DFT results

GGA-PBEsol run on LaPd2Ge2 (I4/mmm, #139) finished: mean atomic volume = 19 A^3/atom
GGA-PBE run on rock-salt zinc monoxide (Fm-3m, #225), (001) plane strained biaxially by +4.5% finished: mean atomic volume = 11 A^3/atom; vs expt.: unstrained ZnO (P63mc): volume 11.80 Å³/atom (diffraction)
DFT-LDA run on alpha-elemental tin (Fd-3m, #227) finished: mean atomic volume = 33 A^3/atom; vs expt.: volume 34.19 Å³/atom (diffraction)
GGA-PBE run on HfTi3N4 (C2/m, #12), (100) plane strained biaxially by -1% finished: mean atomic volume = 10 A^3/atom
GGA-PBEsol run on Li3Zn (Fm-3m, #225) finished: mean atomic volume = 16 A^3/atom
r²SCAN run on AlGaN2 (P4/mmm, #123), uniaxial strain ε = +1% along [110] finished: mean atomic volume = 9 A^3/atom
GFN1-xTB (tight binding) run on Pb4SSe2Te (R3m, #160), (0001) plane strained biaxially by +0.5% finished: mean atomic volume = 26 A^3/atom
MACE-MPA-0 (machine-learned potential) run on TiW (Cmmm, #65) finished: mean atomic volume = 16 A^3/atom